{"formula": "BaCoCu2", "sg": "R-3m", "xc": "r²SCAN", "density of states within about 0.2 eV of the Fermi level [states/eV per atom]": 0.533, "mean Fermi velocity [10⁵ m/s]": 3.668, "spin polarisation near the Fermi level [%]": -23.58, "shear modulus (Hill average) [GPa]": 20.30, "Young's modulus (Hill average) [GPa]": 54.33, "elastic constant C11 [GPa]": 120.1}
{"formula": "triclinic K2Sn4SeS7", "sg": "P1", "xc": "GGA-PBEsol", "volume [Å³ per atom]": 29}
{"formula": "trigonal Co2AlPb2", "sg": "P-3m1", "xc": "DFT-LDA", "lowest optical phonon at the zone centre (negative if imaginary) [cm⁻¹]": 64.52}
{"formula": "1T-silicon ditelluride", "case": "ε = +3% along [11-20], all other strain components zero", "xc": "BEEF-vdW", "density of states within about 0.2 eV of the Fermi level [states/eV per atom]": 0.482, "mean Fermi velocity [10⁵ m/s]": 4.630, "energy relative to the unstrained cell [meV/atom]": 5.279, "uniaxial stress, positive in tension [GPa]": 1.868}
{"formula": "NbNi", "sg": "Pmma", "xc": "vdW-DF-C09", "remark": "doubtful: it includes the strain energy of another functional's geometry", "formation energy [eV per atom]": -0.2, "experiment": "Nb6.5Ni6.5 (alloy, R-3m): formation enthalpy = -293.8 kJ/mol, or -0.2342 eV/atom (calorimetry)"}
{"formula": "monoclinic Ca2Mg2SiGe", "sg": "Cm", "xc": "MACE-MPA-0 (machine-learned potential)", "bulk modulus [GPa]": 51}
{"formula": "tetragonal SnSiAs2", "sg": "I-42d", "xc": "LAK", "density of states within about 0.2 eV of the Fermi level [states/eV per atom]": 0.077}
{"formula": "B1 yttrium nitride", "case": "uniaxial strain ε = +1.5% along [001]", "xc": "MACE-MPA-0 (machine-learned potential)", "energy relative to the unstrained cell [meV/atom]": 2.675, "uniaxial stress, positive in tension [GPa]": 3.774}